Simulation summary

Formula & Symmetry & Case & Functional & Remark & Result & measured \\
\hline
ZnInAsTe & R3m & $\mathrm{In_{Zn}}$ defect, at the allowed chemical potentials that minimize its formation energy & r2SCAN+rVV10 with HSE06 band edges & - & E$_{form}$ (E$_{F}$ at midgap) -0.07 eV & - \\
Cu$_{2}$CdSnSeS$_{3}$ & Cm & (20$\bar{1}$) surface, CdSnS$_{2}$-terminated, with Cu$_{2}$SeS beneath, from the bulk band edges & r²SCAN & - & ionization energy 5.20 eV & - \\
ZnGa$_{2}$SiAs$_{4}$ & I$\bar{4}$2m & $\mathrm{V_{As}}$ defect & HSE06 & further charges may be stable & (0/+1) level relative to the valence band maximum 0.77 eV; (0/+1) level's depth below the conduction band minimum 0.91 eV; (-1/0) level relative to the valence band maximum 0.87 eV; (-1/0) level's depth below the conduction band minimum 0.80 eV; (-3/-1) level relative to the valence band maximum 1.37 eV; (-3/-1) level's depth below the conduction band minimum 0.31 eV & - \\
La$_{1.25}$Y$_{0.75}$O$_{3}$ & Ia$\bar{3}$ & random substitutional alloy & r²SCAN & - & E$_{f}$ -3.73 eV per atom & - \\
anti-Ruddlesden-Popper Ba4Sb2O & I4/mmm & (101) surface, ending in half a plane of BaO over Ba, from the bulk band edges & r2SCAN+rVV10 & - & ionization energy 2.38 eV & - \\
PbSb2O6-type CaSb$_{2}$O$_{6}$ & - & $\mathrm{Sb_{i}}$ defect & DD-RSH-CAM & - & (+1/+3) level relative to the valence band maximum 3.66 eV; (+1/+3) level's depth below the conduction band minimum 3.04 eV & - \\
beta-Ga$_{2}$Se$_{3}$ & - & - & r²SCAN & - & mean atomic volume 25.2 Å3/atom & volume 24.56 Å³/atom (diffraction) \\
3R-MoSe$_{2}$ & R3m & electron self-trapping & r2SCAN+rVV10 & no self-trapped carrier was found & polaron self-trapping energy 0.00 eV & - \\
Cs2AuBr & P4/mmm & neutral Br vacancy, Br-rich & r2SCAN+rVV10 & - & unrelaxed defect formation energy 4.26 eV & - \\
pseudocubic Si$_{3}$P$_{4}$ & P$\bar{4}$3m & $\mathrm{V_{P}}$ defect & HSE06 & - & (0/+1) level relative to the valence band maximum 0.36 eV; (0/+1) level's depth below the conduction band minimum 0.66 eV; (-1/0) level relative to the valence band maximum 0.66 eV; (-1/0) level's depth below the conduction band minimum 0.36 eV & - \\
AuScO$_{2}$ & R$\bar{3}$m & (01$\bar{1}$2) surface, O-terminated, with AuSc beneath, from the bulk band edges & r²SCAN & - & electron affinity (EA) 2.85 eV & - \\
CaGa$_{4}$O$_{7}$ & C2/c & - & r²SCAN & - & energy above the hull (EAH) 0.0 meV/atom; energy of cohesion 5.08 eV per atom; crystal density 4.41 g/cc & - \\